## β-Sn3N4 (P63/m)
DFT-PBEsol results
elastic constant C44: 33.35 GPa
Poisson's ratio (Hill average): 0.371
Vickers hardness (empirical estimate): 4.847 GPa
longitudinal speed of sound in a polycrystal: 5.148 km/s
transverse speed of sound in a polycrystal: 2.333 km/s
elastic Debye temperature: 307.1 K
experiment: Sn3N4 (Fd-3m): Vickers hardness = 11 GPa (load 1 N)

## In2GaAs3 (indium gallium arsenide) (P3m1, no. 156)
DFT-PBEsol results
formation energy: -0.21 eV/atom